PET-OMAD-S (machine-learned potential) predicts that orthorhombic CaZrO$_3$ [Pnma, No. 62] (+0.8% uniaxial strain parallel to [010]) has a cell volume per atom of 13 Å³ per atom. Experimentally, unstrained CaZrO3 (Pnma) has a volume of 12.87 Å³/atom (diffraction).
r²SCAN+rVV10 predicts that tetragonal CaCo$_2$Sn$_2$ [I4/mmm, No. 139] has a cell volume per atom of 19 Å³ per atom.